We ran rVV10 on ZrSnSSe3 (Cm) ((100) biaxial strain, ε = +1.6%) and found that its mean atomic volume is 26.5 Å^3/atom. When Sc5MnPd4 (P4/mmm) ((100)-layered antiferromagnetic order) is calculated with DFT-PBEsol, the total magnetic moment per atom is 0.00 μB per atom. When ZrTa2VS8 (P2/m) is calculated with rVV10, the mean atomic volume is 20.4 Å^3/atom. We ran DFT (LDA) on MoPt2 (Immm) (external pressure of 4 GPa) and found that its density of states within about 0.2 eV of the Fermi energy is 0.597 states/eV per atom and its Fermi-surface average of vF is 5.469 10⁵ m/s. When CuO (copper monoxide) (P42/mmc) is calculated with optB86b-vdW, the mean atomic volume is 10.9 Å^3/atom. In experiments on CuO (C2/c), the volume is 10.13 Å³/atom (diffraction). When C14H12O8S4 (P-1) (external pressure of 4.5 GPa) is calculated with r2SCAN+D4, the calculated minimum direct band gap is 0.952 eV. We ran DFT-PBEsol on orthorhombic CZGeS (under uniaxial strain of +1.6% in the [010] direction) and found that its calculated minimum direct band gap is 0.482 eV. Experiment gives unstrained Cu2ZnGeS4 (Pmn21) a smallest direct gap of 2.38 eV (300 K, electrolyte electroreflectance). When FePd3 (I4/mmm) is calculated with PBEsol+SOC, the density of states within about 0.2 eV of the Fermi energy is 0.748 states/eV per atom, the maximum atom-resolved spin moment is 3.192 Bohr magnetons and the maximum absolute local orbital moment is 0.078 Bohr magnetons. In the lab, FePd3 (Cu3Au (L1_2) type, ordered, Pm-3m) shows an ordered moment of 3 μB (for Fe, extrapolated to 0 K, neutron diffraction and magnetization). When ScAgZrSe4 (Imma) is calculated with optB88-vdW (remark: doubtful: it includes the strain energy of another functional's geometry), the formation energy from the elements is -1.25 eV per atom. We ran hybrid DFT (HSE06) on Fe2WCSn (P4/mmm) and found that its lowest optical-branch frequency at the BZ center (negative for an imaginary mode) is 122.2 cm^-1. We ran MACE-MPA-0 (machine-learned potential) on WFeCo6 (P4/mmm) (remark: not the ground state) and found that its Hill shear modulus is 100.2 GPa, its isotropic Young's modulus in the Voigt–Reuss–Hill (VRH) scheme is 256.2 GPa, its Γ-point frequency of the computational cell's topmost phonon branch is 243.1 cm^-1, its Poisson's ratio (Hill) is 0.279, its longitudinal sound speed in the polycrystalline material is 5.516 km s⁻¹ and its isotropic aggregate VS is 3.055 km s⁻¹. We ran hybrid DFT (HSE06) on ScPt6Cd (P4/mmm) and found that its calculated electronic band gap is 0.00 eV.